Gd6Co2Ga (Immm): calculated and measured properties

Volume
- calculated, DFT-r2SCAN: 25.4 Å³/atom
- measured: 24.62 Å³/atom (diffraction)